| Compound | Space group | lab value | Theory | Remark | Result |
|---|---|---|---|---|---|
| bismuth orthoborate | P2_1/c, No. 14 | - | DFT (r2SCAN) | - | lattice thermal conductivity along the a axis at room temperature from the Boltzmann transport equation with r2SCAN 2.07 W/(m K); κL along b at room temperature (r2SCAN, phonon BTE) 2.10 W/(m K); lattice thermal conductivity κL in the c direction at room temperature from the phonon BTE with the r2SCAN functional 2.28 W/(m K); thermal-conductivity-weighted median phonon mean free path at room temperature from r2SCAN BTE calculations 12.1 nm; average LTC at room temperature excluding isotope scattering, from r2SCAN Boltzmann transport calculations 2.08 W/(m K); 4-phonon to total scattering rate ratio for heat-carrying modes (phonon BTE, r2SCAN, 300 K) 15.4 % |
| Ruddlesden-Popper Ca3Ti2O7 | - | - | DFT (r2SCAN) | - | lattice thermal conductivity along the a axis at room temperature from the Boltzmann transport equation with r2SCAN 3.28 W/(m K); κL along b at room temperature (r2SCAN, phonon BTE) 3.55 W/(m K); lattice thermal conductivity κL in the c direction at room temperature from the phonon BTE with the r2SCAN functional 3.63 W/(m K); thermal-conductivity-weighted median phonon mean free path at room temperature from r2SCAN BTE calculations 16.3 nm; average LTC at room temperature excluding isotope scattering, from r2SCAN Boltzmann transport calculations 3.49 W/(m K); 4-phonon to total scattering rate ratio for heat-carrying modes (phonon BTE, r2SCAN, 300 K) 8.5 % |
| LiAlSi | F-43m | - | DFT (r2SCAN) | - | lattice thermal conductivity along the a axis at room temperature from the Boltzmann transport equation with r2SCAN 20.45 W/(m K); κL along b at room temperature (r2SCAN, phonon BTE) 20.45 W/(m K); lattice thermal conductivity κL in the c direction at room temperature from the phonon BTE with the r2SCAN functional 20.45 W/(m K); thermal-conductivity-weighted median phonon mean free path at room temperature from r2SCAN BTE calculations 36.4 nm; average LTC at room temperature excluding isotope scattering, from r2SCAN Boltzmann transport calculations 21.03 W/(m K); 4-phonon to total scattering rate ratio for heat-carrying modes (phonon BTE, r2SCAN, 300 K) 5.0 % |
| monazite-type strontium selenate | - | - | DFT (r2SCAN) | - | lattice thermal conductivity along the a axis at room temperature from the Boltzmann transport equation with r2SCAN 1.73 W/(m K); κL along b at room temperature (r2SCAN, phonon BTE) 1.51 W/(m K); lattice thermal conductivity κL in the c direction at room temperature from the phonon BTE with the r2SCAN functional 1.59 W/(m K); thermal-conductivity-weighted median phonon mean free path at room temperature from r2SCAN BTE calculations 8.2 nm; average LTC at room temperature excluding isotope scattering, from r2SCAN Boltzmann transport calculations 1.55 W/(m K); 4-phonon to total scattering rate ratio for heat-carrying modes (phonon BTE, r2SCAN, 300 K) 20.0 % |
| Ca3Ge2O7 | Cmc2_1, No. 36 | - | DFT (r2SCAN) | - | lattice thermal conductivity along the a axis at room temperature from the Boltzmann transport equation with r2SCAN 4.46 W/(m K); κL along b at room temperature (r2SCAN, phonon BTE) 4.97 W/(m K); lattice thermal conductivity κL in the c direction at room temperature from the phonon BTE with the r2SCAN functional 5.29 W/(m K); thermal-conductivity-weighted median phonon mean free path at room temperature from r2SCAN BTE calculations 33.3 nm; average LTC at room temperature excluding isotope scattering, from r2SCAN Boltzmann transport calculations 4.93 W/(m K); 4-phonon to total scattering rate ratio for heat-carrying modes (phonon BTE, r2SCAN, 300 K) 8.6 % |
| Au2SiO3 | Cmcm, No. 63 | - | DFT (r2SCAN) | - | lattice thermal conductivity along the a axis at room temperature from the Boltzmann transport equation with r2SCAN 2.02 W/(m K); κL along b at room temperature (r2SCAN, phonon BTE) 1.76 W/(m K); lattice thermal conductivity κL in the c direction at room temperature from the phonon BTE with the r2SCAN functional 4.84 W/(m K); thermal-conductivity-weighted median phonon mean free path at room temperature from r2SCAN BTE calculations 3.9 nm; average LTC at room temperature excluding isotope scattering, from r2SCAN Boltzmann transport calculations 2.88 W/(m K); 4-phonon to total scattering rate ratio for heat-carrying modes (phonon BTE, r2SCAN, 300 K) 22.4 % |
| MgHg2CdTe4 | I-42m, No. 121 | - | DFT (r2SCAN) | - | lattice thermal conductivity along the a axis at room temperature from the Boltzmann transport equation with r2SCAN 0.88 W/(m K); κL along b at room temperature (r2SCAN, phonon BTE) 0.88 W/(m K); lattice thermal conductivity κL in the c direction at room temperature from the phonon BTE with the r2SCAN functional 0.62 W/(m K); thermal-conductivity-weighted median phonon mean free path at room temperature from r2SCAN BTE calculations 18.3 nm; average LTC at room temperature excluding isotope scattering, from r2SCAN Boltzmann transport calculations 0.79 W/(m K); 4-phonon to total scattering rate ratio for heat-carrying modes (phonon BTE, r2SCAN, 300 K) 34.5 % |
| BaMg3TiN4 | Cm, No. 8 | - | DFT (r2SCAN) | - | lattice thermal conductivity along the a axis at room temperature from the Boltzmann transport equation with r2SCAN 6.77 W/(m K); κL along b at room temperature (r2SCAN, phonon BTE) 11.60 W/(m K); lattice thermal conductivity κL in the c direction at room temperature from the phonon BTE with the r2SCAN functional 6.75 W/(m K); thermal-conductivity-weighted median phonon mean free path at room temperature from r2SCAN BTE calculations 27.4 nm; average LTC at room temperature excluding isotope scattering, from r2SCAN Boltzmann transport calculations 8.33 W/(m K); 4-phonon to total scattering rate ratio for heat-carrying modes (phonon BTE, r2SCAN, 300 K) 4.8 % |
| lanthanum(III) phosphate | P2_1/c, No. 14 | thermal conductivity 3.61 W/(m K) (polycrystal, 298 K, from thermal diffusivity) | DFT (r2SCAN) | - | lattice thermal conductivity along the a axis at room temperature from the Boltzmann transport equation with r2SCAN 4.27 W/(m K); κL along b at room temperature (r2SCAN, phonon BTE) 3.15 W/(m K); lattice thermal conductivity κL in the c direction at room temperature from the phonon BTE with the r2SCAN functional 3.73 W/(m K); thermal-conductivity-weighted median phonon mean free path at room temperature from r2SCAN BTE calculations 20.6 nm; average LTC at room temperature excluding isotope scattering, from r2SCAN Boltzmann transport calculations 3.45 W/(m K); 4-phonon to total scattering rate ratio for heat-carrying modes (phonon BTE, r2SCAN, 300 K) 8.0 % |
| HgCdS2 | P3m1 | - | DFT (r2SCAN) | - | lattice thermal conductivity along the a axis at room temperature from the Boltzmann transport equation with r2SCAN 2.04 W/(m K); κL along b at room temperature (r2SCAN, phonon BTE) 2.04 W/(m K); lattice thermal conductivity κL in the c direction at room temperature from the phonon BTE with the r2SCAN functional 1.33 W/(m K); thermal-conductivity-weighted median phonon mean free path at room temperature from r2SCAN BTE calculations 11.6 nm; average LTC at room temperature excluding isotope scattering, from r2SCAN Boltzmann transport calculations 1.82 W/(m K); 4-phonon to total scattering rate ratio for heat-carrying modes (phonon BTE, r2SCAN, 300 K) 37.0 % |
| Sr2SiO3Cl2 | I4/m, No. 87 | - | DFT (r2SCAN) | - | lattice thermal conductivity along the a axis at room temperature from the Boltzmann transport equation with r2SCAN 0.95 W/(m K); κL along b at room temperature (r2SCAN, phonon BTE) 0.95 W/(m K); lattice thermal conductivity κL in the c direction at room temperature from the phonon BTE with the r2SCAN functional 1.08 W/(m K); thermal-conductivity-weighted median phonon mean free path at room temperature from r2SCAN BTE calculations 10.5 nm; average LTC at room temperature excluding isotope scattering, from r2SCAN Boltzmann transport calculations 1.00 W/(m K); 4-phonon to total scattering rate ratio for heat-carrying modes (phonon BTE, r2SCAN, 300 K) 16.1 % |
| Mg3SeS2 | Cc, No. 9 | - | r²SCAN+rVV10 | - | lattice thermal conductivity along the a axis at room temperature from the Boltzmann transport equation with r2SCAN 13.63 W/(m K); κL along b at room temperature (r2SCAN, phonon BTE) 11.58 W/(m K); lattice thermal conductivity κL in the c direction at room temperature from the phonon BTE with the r2SCAN functional 13.60 W/(m K); thermal-conductivity-weighted median phonon mean free path at room temperature from r2SCAN BTE calculations 98.7 nm; average LTC at room temperature excluding isotope scattering, from r2SCAN Boltzmann transport calculations 13.40 W/(m K); 4-phonon to total scattering rate ratio for heat-carrying modes (phonon BTE, r2SCAN, 300 K) 9.0 % |
| dicalcium stannate | Pbam, No. 55 | - | DFT (r2SCAN) | - | lattice thermal conductivity along the a axis at room temperature from the Boltzmann transport equation with r2SCAN 8.71 W/(m K); κL along b at room temperature (r2SCAN, phonon BTE) 8.79 W/(m K); lattice thermal conductivity κL in the c direction at room temperature from the phonon BTE with the r2SCAN functional 16.93 W/(m K); thermal-conductivity-weighted median phonon mean free path at room temperature from r2SCAN BTE calculations 34.2 nm; average LTC at room temperature excluding isotope scattering, from r2SCAN Boltzmann transport calculations 11.66 W/(m K); 4-phonon to total scattering rate ratio for heat-carrying modes (phonon BTE, r2SCAN, 300 K) 5.4 % |
| rhombohedral tetraaluminium tricarbide | R-3m, No. 166 | - | DFT (r2SCAN) | - | lattice thermal conductivity along the a axis at room temperature from the Boltzmann transport equation with r2SCAN 28.52 W/(m K); κL along b at room temperature (r2SCAN, phonon BTE) 28.52 W/(m K); lattice thermal conductivity κL in the c direction at room temperature from the phonon BTE with the r2SCAN functional 28.22 W/(m K); thermal-conductivity-weighted median phonon mean free path at room temperature from r2SCAN BTE calculations 53.9 nm; average LTC at room temperature excluding isotope scattering, from r2SCAN Boltzmann transport calculations 28.47 W/(m K); r2SCAN four-phonon scattering fraction for heat-carrying modes at room temperature 4.18 % |
| BeCdSn2P4 | I-4, No. 82 | - | r²SCAN+rVV10 | - | lattice thermal conductivity along the a axis at room temperature from the Boltzmann transport equation with r2SCAN 19.31 W/(m K); κL along b at room temperature (r2SCAN, phonon BTE) 19.31 W/(m K); lattice thermal conductivity κL in the c direction at room temperature from the phonon BTE with the r2SCAN functional 17.46 W/(m K); thermal-conductivity-weighted median phonon mean free path at room temperature from r2SCAN BTE calculations 421.0 nm; average LTC at room temperature excluding isotope scattering, from r2SCAN Boltzmann transport calculations 20.01 W/(m K); 4-phonon to total scattering rate ratio for heat-carrying modes (phonon BTE, r2SCAN, 300 K) 8.2 % |
| Zn5Se4S | R3m | - | r²SCAN+rVV10 | - | lattice thermal conductivity along the a axis at room temperature from the Boltzmann transport equation with r2SCAN 15.99 W/(m K); κL along b at room temperature (r2SCAN, phonon BTE) 15.99 W/(m K); lattice thermal conductivity κL in the c direction at room temperature from the phonon BTE with the r2SCAN functional 13.65 W/(m K); thermal-conductivity-weighted median phonon mean free path at room temperature from r2SCAN BTE calculations 247.0 nm; average LTC at room temperature excluding isotope scattering, from r2SCAN Boltzmann transport calculations 15.83 W/(m K); 4-phonon to total scattering rate ratio for heat-carrying modes (phonon BTE, r2SCAN, 300 K) 14.0 % |
| Ag2HgSnTe4 | I-42m | - | r²SCAN+rVV10 | without scattering by electrons | lattice thermal conductivity along the a axis at room temperature from the Boltzmann transport equation with r2SCAN 0.72 W/(m K); κL along b at room temperature (r2SCAN, phonon BTE) 0.72 W/(m K); lattice thermal conductivity κL in the c direction at room temperature from the phonon BTE with the r2SCAN functional 0.70 W/(m K); average LTC at room temperature excluding isotope scattering, from r2SCAN Boltzmann transport calculations 0.72 W/(m K); κL along the highest-κ direction at room temperature (r2SCAN, BTE) 0.72 W/(m K) |
| Ga4SnSb2Te | I-42m, No. 121 | - | r²SCAN+rVV10 | - | lattice thermal conductivity along the a axis at room temperature from the Boltzmann transport equation with r2SCAN 14.80 W/(m K); κL along b at room temperature (r2SCAN, phonon BTE) 14.80 W/(m K); lattice thermal conductivity κL in the c direction at room temperature from the phonon BTE with the r2SCAN functional 13.29 W/(m K); thermal-conductivity-weighted median phonon mean free path at room temperature from r2SCAN BTE calculations 187.4 nm; average LTC at room temperature excluding isotope scattering, from r2SCAN Boltzmann transport calculations 14.56 W/(m K); 4-phonon to total scattering rate ratio for heat-carrying modes (phonon BTE, r2SCAN, 300 K) 12.6 % |
| BaY2S4 | Pnma, No. 62 | - | DFT (r2SCAN) | - | lattice thermal conductivity along the a axis at room temperature from the Boltzmann transport equation with r2SCAN 2.34 W/(m K); κL along b at room temperature (r2SCAN, phonon BTE) 4.77 W/(m K); lattice thermal conductivity κL in the c direction at room temperature from the phonon BTE with the r2SCAN functional 2.31 W/(m K); thermal-conductivity-weighted median phonon mean free path at room temperature from r2SCAN BTE calculations 40.8 nm; average LTC at room temperature excluding isotope scattering, from r2SCAN Boltzmann transport calculations 3.16 W/(m K); 4-phonon to total scattering rate ratio for heat-carrying modes (phonon BTE, r2SCAN, 300 K) 4.3 % |
| CaIn2P2 | P63/mmc | - | r²SCAN+rVV10 | - | lattice thermal conductivity along the a axis at room temperature from the Boltzmann transport equation with r2SCAN 6.91 W/(m K); κL along b at room temperature (r2SCAN, phonon BTE) 6.91 W/(m K); lattice thermal conductivity κL in the c direction at room temperature from the phonon BTE with the r2SCAN functional 5.99 W/(m K); thermal-conductivity-weighted median phonon mean free path at room temperature from r2SCAN BTE calculations 96.7 nm; average LTC at room temperature excluding isotope scattering, from r2SCAN Boltzmann transport calculations 6.63 W/(m K); 4-phonon to total scattering rate ratio for heat-carrying modes (phonon BTE, r2SCAN, 300 K) 5.5 % |
| HgCdTeSe | R3m, No. 160 | - | r²SCAN+rVV10 | without scattering by electrons | lattice thermal conductivity along the a axis at room temperature from the Boltzmann transport equation with r2SCAN 0.97 W/(m K); κL along b at room temperature (r2SCAN, phonon BTE) 0.97 W/(m K); lattice thermal conductivity κL in the c direction at room temperature from the phonon BTE with the r2SCAN functional 0.68 W/(m K); average LTC at room temperature excluding isotope scattering, from r2SCAN Boltzmann transport calculations 0.88 W/(m K); κL along the highest-κ direction at room temperature (r2SCAN, BTE) 0.97 W/(m K) |
| yttrium oxyselenide | P-3m1, No. 164 | - | DFT (r2SCAN) | - | lattice thermal conductivity along the a axis at room temperature from the Boltzmann transport equation with r2SCAN 15.75 W/(m K); κL along b at room temperature (r2SCAN, phonon BTE) 15.75 W/(m K); lattice thermal conductivity κL in the c direction at room temperature from the phonon BTE with the r2SCAN functional 13.60 W/(m K); thermal-conductivity-weighted median phonon mean free path at room temperature from r2SCAN BTE calculations 39.1 nm; average LTC at room temperature excluding isotope scattering, from r2SCAN Boltzmann transport calculations 15.67 W/(m K); 4-phonon to total scattering rate ratio for heat-carrying modes (phonon BTE, r2SCAN, 300 K) 4.9 % |
| LaSe2 | P21/c | - | DFT (r2SCAN) | - | lattice thermal conductivity along the a axis at room temperature from the Boltzmann transport equation with r2SCAN 2.27 W/(m K); κL along b at room temperature (r2SCAN, phonon BTE) 2.32 W/(m K); lattice thermal conductivity κL in the c direction at room temperature from the phonon BTE with the r2SCAN functional 2.03 W/(m K); thermal-conductivity-weighted median phonon mean free path at room temperature from r2SCAN BTE calculations 14.3 nm; average LTC at room temperature excluding isotope scattering, from r2SCAN Boltzmann transport calculations 2.24 W/(m K); 4-phonon to total scattering rate ratio for heat-carrying modes (phonon BTE, r2SCAN, 300 K) 7.5 % |
| GdTb(PO4)2 | I-4m2 | - | DFT (r2SCAN) | without scattering by spins | lattice thermal conductivity along the a axis at room temperature from the Boltzmann transport equation with r2SCAN 13.17 W/(m K); κL along b at room temperature (r2SCAN, phonon BTE) 13.17 W/(m K); lattice thermal conductivity κL in the c direction at room temperature from the phonon BTE with the r2SCAN functional 17.28 W/(m K); average LTC at room temperature excluding isotope scattering, from r2SCAN Boltzmann transport calculations 14.62 W/(m K); κL along the highest-κ direction at room temperature (r2SCAN, BTE) 17.28 W/(m K) |
| Mg2ZnBN3 | P6_3/mmc, No. 194 | - | DFT (r2SCAN) | - | lattice thermal conductivity along the a axis at room temperature from the Boltzmann transport equation with r2SCAN 38.31 W/(m K); κL along b at room temperature (r2SCAN, phonon BTE) 38.31 W/(m K); lattice thermal conductivity κL in the c direction at room temperature from the phonon BTE with the r2SCAN functional 16.61 W/(m K); thermal-conductivity-weighted median phonon mean free path at room temperature from r2SCAN BTE calculations 43.7 nm; average LTC at room temperature excluding isotope scattering, from r2SCAN Boltzmann transport calculations 33.88 W/(m K); 4-phonon to total scattering rate ratio for heat-carrying modes (phonon BTE, r2SCAN, 300 K) 9.0 % |
| ikunolite (Bi4S3) | - | - | r²SCAN+rVV10 | without scattering by electrons; metallic, and in good metals electrons carry most of the heat; the lattice part leaves out scattering by electrons, so may be too high | lattice thermal conductivity along the a axis at room temperature from the Boltzmann transport equation with r2SCAN 2.11 W/(m K); κL along b at room temperature (r2SCAN, phonon BTE) 2.11 W/(m K); lattice thermal conductivity κL in the c direction at room temperature from the phonon BTE with the r2SCAN functional 0.53 W/(m K); average LTC at room temperature excluding isotope scattering, from r2SCAN Boltzmann transport calculations 1.58 W/(m K); highest directional κL at room temperature (r2SCAN+vdW) 2.1 W/(m K) |
| wurtzite-stannite CZGeS | - | - | DFT (r2SCAN) | - | lattice thermal conductivity along the a axis at room temperature from the Boltzmann transport equation with r2SCAN 8.99 W/(m K); κL along b at room temperature (r2SCAN, phonon BTE) 7.71 W/(m K); lattice thermal conductivity κL in the c direction at room temperature from the phonon BTE with the r2SCAN functional 9.31 W/(m K); thermal-conductivity-weighted median phonon mean free path at room temperature from r2SCAN BTE calculations 176.9 nm; average LTC at room temperature excluding isotope scattering, from r2SCAN Boltzmann transport calculations 8.76 W/(m K); 4-phonon to total scattering rate ratio for heat-carrying modes (phonon BTE, r2SCAN, 300 K) 12.8 % |
| Rb2MgTe2 | Ibam, No. 72 | - | DFT (r2SCAN) | - | lattice thermal conductivity along the a axis at room temperature from the Boltzmann transport equation with r2SCAN 0.58 W/(m K); κL along b at room temperature (r2SCAN, phonon BTE) 0.49 W/(m K); lattice thermal conductivity κL in the c direction at room temperature from the phonon BTE with the r2SCAN functional 1.03 W/(m K); thermal-conductivity-weighted median phonon mean free path at room temperature from r2SCAN BTE calculations 11.7 nm; average LTC at room temperature excluding isotope scattering, from r2SCAN Boltzmann transport calculations 0.71 W/(m K); 4-phonon to total scattering rate ratio for heat-carrying modes (phonon BTE, r2SCAN, 300 K) 15.0 % |
| half-Heusler YNiSb | - | thermal conductivity 2.3 W/(m K) (300 K, lattice part) | r²SCAN+rVV10 | - | lattice thermal conductivity along the a axis at room temperature from the Boltzmann transport equation with r2SCAN 9.77 W/(m K); κL along b at room temperature (r2SCAN, phonon BTE) 9.77 W/(m K); lattice thermal conductivity κL in the c direction at room temperature from the phonon BTE with the r2SCAN functional 9.77 W/(m K); thermal-conductivity-weighted median phonon mean free path at room temperature from r2SCAN BTE calculations 23.5 nm; average LTC at room temperature excluding isotope scattering, from r2SCAN Boltzmann transport calculations 10.03 W/(m K); 4-phonon to total scattering rate ratio for heat-carrying modes (phonon BTE, r2SCAN, 300 K) 10.4 % |
| Ba2W2N5 | C2/m, No. 12 | - | DFT (r2SCAN) | without scattering by spins | lattice thermal conductivity along the a axis at room temperature from the Boltzmann transport equation with r2SCAN 2.29 W/(m K); κL along b at room temperature (r2SCAN, phonon BTE) 2.78 W/(m K); lattice thermal conductivity κL in the c direction at room temperature from the phonon BTE with the r2SCAN functional 2.04 W/(m K); average LTC at room temperature excluding isotope scattering, from r2SCAN Boltzmann transport calculations 2.36 W/(m K); κL along the highest-κ direction at room temperature (r2SCAN, BTE) 2.78 W/(m K) |
| Ti3O3N2 | Cmcm, No. 63 | - | DFT (r2SCAN) | - | lattice thermal conductivity along the a axis at room temperature from the Boltzmann transport equation with r2SCAN 10.50 W/(m K); κL along b at room temperature (r2SCAN, phonon BTE) 8.81 W/(m K); lattice thermal conductivity κL in the c direction at room temperature from the phonon BTE with the r2SCAN functional 10.77 W/(m K); thermal-conductivity-weighted median phonon mean free path at room temperature from r2SCAN BTE calculations 56.2 nm; average LTC at room temperature excluding isotope scattering, from r2SCAN Boltzmann transport calculations 10.06 W/(m K); 4-phonon to total scattering rate ratio for heat-carrying modes (phonon BTE, r2SCAN, 300 K) 7.3 % |
| pyrochlore Y2Mn2O7 | - | - | DFT (r2SCAN) | without scattering by spins | lattice thermal conductivity along the a axis at room temperature from the Boltzmann transport equation with r2SCAN 5.42 W/(m K); κL along b at room temperature (r2SCAN, phonon BTE) 5.42 W/(m K); lattice thermal conductivity κL in the c direction at room temperature from the phonon BTE with the r2SCAN functional 5.42 W/(m K); average LTC at room temperature excluding isotope scattering, from r2SCAN Boltzmann transport calculations 5.43 W/(m K); κL along the highest-κ direction at room temperature (r2SCAN, BTE) 5.42 W/(m K) |